Simulation summary

ordered Cs0.25K0.75S in P-3m1, No. 164 | HSE06 | calculated bandgap: 2.6 eV
CaAl2Si2-type BaCd2As2 | r2SCAN+rVV10 | volume per atom: 27 Å³/atom
Ir6Sn3B2Sb2 in P-62m | r2SCAN | volume per atom: 17 Å³/atom
tetragonal iron(II) selenide | r2SCAN+rVV10 | ρ_calc: 5.33 g/cm^3 | E_coh: 4.20 eV/atom; vs experiment: density 6.7 g/cm³ (300 K), cohesive energy 707 kJ/mol (heats of formation)
ScMg2Al20 in Amm2, No. 38, NM calculation | r2SCAN | formation energy: -0.1 eV/atom
NaGdS2 (sodium gadolinium sulfide) in C2/m, No. 12 | r2SCAN (remark: the magnetic order is undecided) | magnetic moment per atom: 0.6 μB/atom; vs experiment: NaGdS2 (R-3m): saturation moment per atom 1.8 μB (powder, 0.5 K, SQUID magnetometry)
LaTaO2F4 in P63/m, No. 176 | r2SCAN | formation energy: -3.8 eV/atom
Sr2Ru2Al in Cmce | r2SCAN | magnetic moment per atom: 0.0 μB/atom
scheelite lanthanum niobate | r2SCAN | volume per atom: 14 Å³/atom; vs experiment: LaNbO4 (C2/c): volume 13.95 Å³/atom (diffraction)
Ru(0001) with a top layer of Rh3Au (temp. 25 °C, pressure 1 Pa) | RPBE | lowest second-layer exchange energy: 0.62 eV | activation energy for O + H: 1.30 eV | activation barrier for OH + H: 0.82 eV
L10 MnNi in P4/mmm, (101) surface | PBE | surface formation energy: 2.1 J/m^2
cubic barium fluoride | r2SCAN | ρ_calc: 4.90 g/cm^3 | decomposition energy ΔEd (compound minus competing phases): -848 meV atom⁻¹ | E_coh: 5.45 eV/atom; vs experiment: density 4.89 g/cm³ (undoped), cohesive energy 366.7 kcal/mol
hcp Pb in P63/mmc, (10-10) surface | PBE | surface formation energy: 0.3 J/m^2; vs experiment: Pb (Fm-3m): mean surface energy 0.56 J/m² (generally measured just below melting point)
LuBi3(AsO4)4 in P-4m2, No. 115 | r2SCAN | volume per atom: 14 Å³/atom
Li4La3Ge4 (011) in Immm, No. 71 | PBE | work function Φ: 3.1 eV
ScNi2Si2 in I4/mmm, (103) surface | RPBE | RPBE-calculated hydrogen adsorption energy ΔE_H*: -0.23 eV | RPBE-calculated nitrogen adsorption energy ΔE_N*: -0.71 eV | ΔE_H* − ΔE_N* (RPBE): 0.49 eV
vacancy-ordered double perovskite Rb2TeCl6 in Fm-3m | r2SCAN+rVV10 | volume per atom: 29 Å³/atom; vs experiment: volume 29.66 Å³/atom (diffraction)
La4NiN in Cmc21 | r2SCAN | formation energy: -0.6 eV/atom
3C-gallium(III) phosphide | optB86b-vdW | formation energy: -0.4 eV/atom; vs experiment: formation enthalpy -103.2 kJ/mol, or -0.5348 eV/atom (298 K, tin solution calorimetry)
BaCu2AsF in R-3m, No. 166 | r2SCAN, with faces that a learned potential relaxed and DFT didn't | E_form of a 5 nm particle from MLFF-relaxed slabs not re-relaxed in DFT: -1.415 eV/atom
ordered CdTe0.75Se0.25 in Pmm2, No. 25 | r2SCAN+rVV10 | formation energy: -0.6 eV/atom
La3Pd4 in R-3, No. 148 | r2SCAN+rVV10 | magnetic moment per atom: 0.0 μB/atom
CdAlAsSe (11-20) in R3m, No. 160 | r2SCAN+rVV10 | surface formation energy: 0.7 J/m^2
Ag/H/1-layer Si/GaP(110) | PBEsol | log₁₀ D(E_midgap): 13.62 per eV and cm² | work of separation: 0.312 J/m^2